Calculated properties

| crystal | space group | case | functional | remark | result | measured |
|---|---|---|---|---|---|---|
| monoclinic ThCaRb2S4 | P2/m | - | r2SCAN+rVV10 | - | computed band-gap energy 2.65 eV | - |
| tetragonal ordered Sn0.25Ge0.75 | P-4m2 | - | WC | - | D(E) averaged from about 0.2 eV below to about 0.2 eV above EF 0.058 states/eV per atom | - |
| orthorhombic ordered Mg0.2Cd0.8Se0.2Te0.8 | Imm2 | - | DFT-PBEsol | - | formation energy -0.50 eV/atom | - |
| orthorhombic Cu3PtRh2 | Amm2 | shear strain of +4.5% between the [100] and [010] directions | DFT-r2SCAN | without LO-TO splitting | highest phonon wavenumber at q = 0 (without LO–TO splitting) 241 1/cm | - |
| hexagonal HfSe | P-6m2 | - | DFT-PBEsol | - | cell volume per atom 18.8 Å3/atom | - |
| MgHg3SeTe3 | R3m | -1.6% biaxial strain in the (0001) plane | SOGGA | - | cell volume per atom 31.9 Å3/atom | - |
| tetragonal CrNbN | P4/nmm | uniaxially strained by +2% along [001] | OFR2 | - | D(E) averaged from about 0.2 eV below to about 0.2 eV above EF 0.372 states/eV per atom; E_strain 5.952 meV per atom; uniaxial stress (+ tensile, − compressive) 8.541 GPa | - |
| monoclinic HfO2 | - | uniaxially strained by +2% along [001] | OFR2 | - | computed lowest direct bandgap 4.184 eV | unstrained HfO2 (monoclinic, P21/c): smallest direct gap = 5.61 eV (powder, 300 K, diffuse reflectance) |
| marcasite-type FeSe2 | - | - | DFT-PBEsol | - | cell volume per atom 15.9 Å3/atom | volume = 16.58 Å³/atom (diffraction) |
| rhombohedral HfZnSc2O6 | R3 | - | DD-r2SCANH | - | computed band-gap energy 6.99 eV | - |
| K2BaSnI6 | R3 | - | AM05 | - | cell volume per atom 49.2 Å3/atom | - |
| monoclinic ordered MgS0.8Se0.2 | C2/m | - | DFT-PBEsol | doubtful | directionally averaged hole effective mass (harmonic mean) 0.685 m_0 | - |
| tetragonal PdCo2FeN | P4/mmm | - | LDA+SOC | - | total magnetic moment per atom 1.16 μ_B/atom | - |
| orthorhombic GaCaSi | Imma | - | SG4 | - | cell volume per atom 18.7 Å3/atom | - |
| monoclinic PbCaSr2Te4 | P2/m | - | LAK | doubtful | CBM effective mass 0.41 m_0 | - |
| Pd2Si | P4/nmm | - | DFT (LDA) | - | D(E) averaged from about 0.2 eV below to about 0.2 eV above EF 0.140 states/eV per atom | - |
| tetragonal Al2Ga2In3Sb7 | I-4m2 | - | DFT-r2SCAN | - | computed lowest direct bandgap 0.476 eV | - |
| rhombohedral CdThNAs | R-3m | - | DFT-HSE06 | - | computed lowest direct bandgap 1.318 eV | - |
| monoclinic Sr2CN2Cl2 | C2/m | - | PET-OMAD-S (machine-learned potential) | - | formation energy -1.66 eV/atom | - |
| trigonal ordered Zr1.5Ti0.5BiAs | P3m1 | - | PET-OMat-S (machine-learned potential) | - | softest optical mode frequency at q = 0 (negative if unstable) 66.64 1/cm | - |
| rhombohedral FeInB2O6 | R-3 | uniaxially strained by +1% along [11-20] | DFT-PBEsol | not the ground state | highest spin magnetic moment among all atomic sites 3.973 μB; E_strain 0.744 meV per atom; uniaxial stress (+ tensile, − compressive) 2.460 GPa | - |
| Ca4O3 | P-43m | - | DFT-r2SCAN | - | mass per unit volume 2.302 g cm⁻³; mean NN distance 2.273 Å; unit-cell edge length a 5.316 Å; ⟨d⟩ from the Ca site to its 3 NNs 2.273 Å | - |
| FeCo2Sn4 | I4/mmm | - | DFT-r2SCAN | doubtful | bulk elastic modulus 96 GPa | - |
| tetragonal In3Nb | I4/mmm | - | r2SCAN+SOC | - | computed band-gap energy 0.00 eV | - |